Calculated properties

Pd2Co3 in R-3m, rhombohedral, biaxial ε∥ = +0.8%, (001) plane by LDA -> density of electronic states g(E) within roughly 0.2 eV on either side of the Fermi level 1.040 states/eV per atom, spin polarisation near the Fermi level -69.79 %, max. atomic spin moment ms 1.832 Bohr magnetons
Ta2CrB2 in P4/mbm by r2SCAN -> calculated Eg 0.00 eV
Sn3GeO8 in P3m1, trigonal by PBE -> calculated direct band gap 1.393 eV
Pb3S2Se in P-3m1, trigonal by PBEsol (remark: without LO-TO splitting) -> highest phonon wavenumber at q = 0 (without LO–TO splitting) 228 1/cm
PrCr12C6 in R-3m, rhombohedral by PBE -> cell volume per atom 10.5 Å³/atom
Ag3Cu2In in P-6m2, hexagonal, biaxial ε∥ = +3%, (0001) plane by PW91 -> density of electronic states g(E) within roughly 0.2 eV on either side of the Fermi level 0.277 states/eV per atom, direction-averaged in-plane stress σip (positive for tension) 3.845 GPa
rutile magnesium fluoride in P42/mnm, tetragonal, biaxial ε∥ = +1.6%, (001) plane by PBE -> strain energy per atom 2.458 meV/atom, direction-averaged in-plane stress σip (positive for tension) 2.637 GPa
Ga2TeSe in P-6m2, hexagonal, ε = -2.4% along [11-20], all other strain components zero by PBE+rVV10L -> calculated Eg 0.34 eV [observed: GaTe0.5Se0.5 (alloy, monoclinic, C2/m): band gap = 1.8 eV (nanostructure, photoluminescence)]
B12GeC2 in Cm, -1.2% uniaxial strain along [001] by PBEsol -> lattice constant a 8.895 angstrom, b-axis length 5.710 angstrom, lattice parameter c 5.510 angstrom, D_calc 3.145 g/cm^3, mean nearest-neighbour distance 1.650 angstrom, shortest Ge nearest-neighbour distance 1.942 angstrom
FePdNiPt in P4/mmm, tetragonal, +2.4% biaxial strain parallel to (001), zero out-of-plane strain by r2SCAN -> magnetic moment per atom 1.21 μB per atom
baddeleyite-type TiO2 in P21/c by PBEsol -> cell volume per atom 9.5 Å³/atom [observed: volume = 8.68 Å³/atom (diffraction)]
Pt2Ni2SiGe3 in Pm, monoclinic by PBEsol -> density of electronic states g(E) within roughly 0.2 eV on either side of the Fermi level 0.281 states/eV per atom
GaB2N2P in Imm2, orthorhombic by PBE -> calculated Eg 0.00 eV
Sc2TaNbO8 in P2 by SevenNet-0 (machine-learned potential) -> formation energy from the elements -3.15 eV/atom
WMoGe2Si2 in C2/m, monoclinic, +1.5% biaxial strain parallel to (010), zero out-of-plane strain by PBEsol -> calculated Eg 0.00 eV
Cd2SnGeO6 in R3 by r2SCAN -> hole effective mass (harmonic mean over directions) 2.096 m₀